Simulation summary

crystal & symmetry & case & observed & functional & remark & result \\
\hline
IrPtCu$_6$ & P4/mmm & - & - & HSE & doubtful: it includes the strain energy of another functional's geometry & formation energy 0.00 eV per atom \\
BaSr$_7$Au$_4$ & P3m1 & - & - & rVV10 & doubtful: it includes the strain energy of another functional's geometry & formation energy -0.56 eV per atom \\
Ca$_2$MgCo$_2$ & Immm & at the lattice parameters of Ca$_2$MgRh$_2$ & - & GGA-PBEsol & without LO-TO splitting & highest optical phonon frequency at Γ 236 cm⁻¹ \\
Ag$_3$Rh & P6$_3$/mmc & - & - & r2SCAN+SOC & - & volume 16.3 A^3/atom \\
LiLuNiSn & F$\bar{4}$3m & (001) in-plane biaxial strain of +2% & - & HSE & - & lowest zone-center optical phonon frequency (negative if imaginary) 134.5 cm⁻¹ \\
BaSr$_2$O$_3$ & Immm & - & - & rigid-ion Morse (force field) & - & volume 18.3 A^3/atom \\
Ti4Ta4SiGe3 & Amm2 & -2.4% biaxial strain in the (100) plane & - & HSE & - & volume 16.2 A^3/atom \\
SrPdCuZn & R3m & - & - & HSEsol & - & calculated bandgap energy 0.00 eV \\
MgSe2 & Pnnm & on the lattice of MgTe2 & - & r²SCAN & - & average nearest-neighbour interatomic distance 2.635 Å; mean distance between the selenium site and the 4 closest atoms 2.869 Å \\
GeClBr & C2/m & - & - & HSE & - & calculated minimum direct energy gap 3.386 eV \\
T′-lanthanum cuprate & - & (001) in-plane biaxial strain of +2% & - & HSE & - & calculated bandgap energy 0.00 eV \\
IrNiSi$_4$ & P4/mmm & - & - & HSE & - & lowest zone-center optical phonon frequency (negative if imaginary) 128.4 cm⁻¹ \\
V$_5$Al & Cmmm & at the lattice parameters of Nb$_5$Al & - & PBEsol+DMFT & - & maximum dynamically screened moment of a d shell in the paramagnetic state 1.757 Bohr magnetons; largest instantaneous d-shell moment m$_{inst}$ 2.562 Bohr magnetons; mass enhancement factor 2.264 \\
CaAuZn$_2$ & R3m & - & - & GGA-PBEsol & - & volume 20.7 A^3/atom \\
NaFePb$_2$O$_6$ & R3 & - & - & r²SCAN & - & volume 13.0 A^3/atom \\
MgSc$_2$In & P4/mmm & - & - & GGA-PBEsol & - & volume 21.8 A^3/atom \\
cubic Mn$_3$Ga & Fm$\bar{3}$m & - & Mn3Ga (cubic D0_3, Fm-3m): saturation moment per atom = 0.133 μB (film, 300 K, on V-buffered MgO, possible atomic disorder) & DFT-LDA & - & net magnetic moment μ 0.01 μ_B/atom \\
LiMgBO$_3$ (lithium magnesium borate) & P$\bar{1}$ & - & - & MACE-MPA-0+D3(BJ) (machine-learned potential) & - & G$_{VRH}$ 48.65 GPa; VRH Young's modulus 125.0 GPa; Poisson's ratio (Voigt–Reuss–Hill average) 0.284; polycrystalline longitudinal sound velocity 7.893 km s⁻¹; aggregate shear-wave velocity V$_S$ 4.334 km s⁻¹; θ$_D$ from elastic constants 676.3 K \\
Mn5Hg2S6Se & Imm2 & - & - & GGA-PBEsol & not the ground state & formation energy -0.30 eV per atom \\
Sn$_2$OFBr & Cmme & under +3.6% shear between [010] and [001] & - & GGA-PBEsol & without LO-TO splitting & highest optical phonon frequency at Γ 417 cm⁻¹ \\
TiCuAl$_2$ & P4/mmm & - & - & LAK & - & volume 14.8 A^3/atom \\
LaZn$_4$Pd & F$\bar{4}$3m & - & - & HISS & - & calculated bandgap energy 0.00 eV \\
magnesium metasilicate post-perovskite & Cmcm & - & MgSiO3 (phase not stated): static permittivity = 6 (ceramic, at 1 MHz) & r²SCAN & - & low-frequency dielectric constant 14.0 \\
Cr$_3$N & P$\bar{6}$m2 & - & - & HISS & - & calculated bandgap energy 0.00 eV \\
W2MoSiC4 & P3m1 & - & - & HSE & without LO-TO splitting & highest optical phonon frequency at Γ 810 cm⁻¹ \\
Rb4TeSe & P4/mmm & - & - & HSE & - & calculated minimum direct energy gap 2.617 eV \\
Ti$_2$TaIr & P4$_2$/mmc & - & - & PET-MAD-S 1.6 (machine-learned potential) & - & lowest zone-center optical phonon frequency (negative if imaginary) 104.0 cm⁻¹ \\
CuAgHgSnSe$_2$Te$_2$ & C2 & ε$_{biax}$ = +1.6% in the (010) plane, all other strains zero & - & HSE & - & strain energy 4.523 meV/atom; average in-plane stress (tensile positive) 1.484 GPa \\
ZnScSe2 & P4/mmm & on the lattice of MgScSe2 & - & GGA-PBEsol & - & average nearest-neighbour interatomic distance 2.705 Å; mean distance between the zinc site and the 6 closest atoms 2.717 Å \\
CaAuAlSi2 & I-4m2 & - & - & GGA-PBEsol & - & lowest zone-center optical phonon frequency (negative if imaginary) -103.0 cm⁻¹ \\
chalcopyrite copper gallium selenide & I$\bar{4}$2d & - & volume = 21.76 Å³/atom (293 K, diffraction) & PBEsol+D3(BJ) & - & volume 21.6 A^3/atom \\
Mg5S2Te3 & I-4m2 & +5.4% shear strain between [110] and [001] & - & r²SCAN & - & strain energy 5.593 meV/atom; τ 1.159 GPa \\